{"compound": "β-MgMoO4", "space_group": "C2/m", "system": "point defect Ta_Mg (site 2 of 2), 1 in 4", "observed": "MgMoO4 (C2/m): optical gap 4.97 eV (the energy at which the edge's Urbach tails converge, from 100 to 500 K, by optical absorption, on a single crystal)", "method": "PBEsol", "calculated largest eigenvalue gap in the neighborhood of the Fermi level [eV]": 2.874, "calculated gap between the highest occupied and lowest unoccupied levels [eV]": 0.052}
{"compound": "β-Si3N4", "space_group": "P63/m", "observed": "Si3N4 (amorphous): band gap 5.0 eV (approximate value)", "method": "r2SCAN+rVV10", "calculated largest eigenvalue gap in the neighborhood of the Fermi level [eV]": 4.964, "calculated gap between the highest occupied and lowest unoccupied levels [eV]": 4.964}
{"compound": "Cs2PoBr6", "space_group": "Fm-3m", "system": "point defect Bi_Po, 1 in 4", "method": "HSE06", "calculated largest eigenvalue gap in the neighborhood of the Fermi level [eV]": 2.764, "calculated gap between the highest occupied and lowest unoccupied levels [eV]": 0.000}
{"compound": "ZnSiO3", "space_group": "Ibam", "system": "point defect Ga_Si, 1 in 12", "method": "HSE06", "calculated largest eigenvalue gap in the neighborhood of the Fermi level [eV]": 4.550, "calculated gap between the highest occupied and lowest unoccupied levels [eV]": 0.667, "total spin magnetic moment of the cell [Bohr magnetons]": 1, "largest local magnetic moment (spin contribution) [Bohr magnetons]": 0.408}
{"compound": "CdIn2GeO6", "space_group": "R3", "system": "neutral point defect In_Ge, 40-atom cell", "method": "HSE06", "calculated largest eigenvalue gap in the neighborhood of the Fermi level [eV]": 2.459, "calculated gap between the highest occupied and lowest unoccupied levels [eV]": 0.000, "total spin magnetic moment of the cell [Bohr magnetons]": 1, "largest local magnetic moment (spin contribution) [Bohr magnetons]": 0.116}
{"compound": "6H-ZnS", "space_group": "P63mc", "observed": "band gap 3.84 eV (6H)", "method": "LDA", "calculated largest eigenvalue gap in the neighborhood of the Fermi level [eV]": 1.921, "calculated gap between the highest occupied and lowest unoccupied levels [eV]": 1.921}
{"compound": "NbCl2BrI", "space_group": "Immm", "system": "point defect F_Cl, 1 in 12", "method": "rVV10", "calculated largest eigenvalue gap in the neighborhood of the Fermi level [eV]": 0.982, "calculated gap between the highest occupied and lowest unoccupied levels [eV]": 0.982}
{"compound": "BaBS3", "space_group": "P1", "method": "r2SCAN", "calculated largest eigenvalue gap in the neighborhood of the Fermi level [eV]": 2.006, "calculated gap between the highest occupied and lowest unoccupied levels [eV]": 2.006}
{"compound": "Cu2ZnSiS4", "space_group": "Pmn21", "system": "point defect Se_S (site 1 of 3), 1 in 16", "observed": "undoped Cu2ZnSiS4 (orthorhombic, wurtzite-derived, Pmn21): band gap 3.25 eV", "method": "PBEsol", "calculated largest eigenvalue gap in the neighborhood of the Fermi level [eV]": 1.276, "calculated gap between the highest occupied and lowest unoccupied levels [eV]": 1.276}
{"compound": "Cs2MgMnCl6", "space_group": "I4/mmm", "system": "point defect Br_Cl, 1 in 18", "method": "GW (G₀W₀@r2SCAN)", "calculated largest eigenvalue gap in the neighborhood of the Fermi level [eV]": 5.571, "calculated gap between the highest occupied and lowest unoccupied levels [eV]": 5.571}
{"compound": "MoO2Cl2", "system": "point defect N_O (site 2 of 2) in a sheet, 12.5% N", "method": "HSE06", "calculated largest eigenvalue gap in the neighborhood of the Fermi level [eV]": 1.882, "calculated gap between the highest occupied and lowest unoccupied levels [eV]": 1.392, "total spin magnetic moment of the cell [Bohr magnetons]": 1, "largest local magnetic moment (spin contribution) [Bohr magnetons]": 0.385}
{"compound": "Sc5InN6", "space_group": "P2/m", "method": "r2SCAN0", "calculated largest eigenvalue gap in the neighborhood of the Fermi level [eV]": 2.591, "calculated gap between the highest occupied and lowest unoccupied levels [eV]": 2.591}
{"compound": "HgZnTe2", "space_group": "P1", "system": "point defect Al_Zn (site 1 of 3), 1 in 6", "method": "HSE06", "calculated largest eigenvalue gap in the neighborhood of the Fermi level [eV]": 0.702, "calculated gap between the highest occupied and lowest unoccupied levels [eV]": 0.000}
{"compound": "cubic ZnO2", "observed": "ZnO2 (Pa-3): band gap 4.6 eV (nanostructure, optical absorption)", "method": "HSE06", "calculated largest eigenvalue gap in the neighborhood of the Fermi level [eV]": 4.471, "calculated gap between the highest occupied and lowest unoccupied levels [eV]": 4.471}
{"compound": "Hf3Sn2S7Se3", "space_group": "P3m1", "system": "point defect As_Se (site 3 of 3), 1 in 9", "method": "HSE06+D3(BJ)", "calculated largest eigenvalue gap in the neighborhood of the Fermi level [eV]": 0.501, "calculated gap between the highest occupied and lowest unoccupied levels [eV]": 0.000}
{"compound": "Cs2RuCl2Br4", "space_group": "I4/mmm", "method": "HSE06", "remark": "doubtful", "calculated largest eigenvalue gap in the neighborhood of the Fermi level [eV]": 1.553, "calculated gap between the highest occupied and lowest unoccupied levels [eV]": 1.553}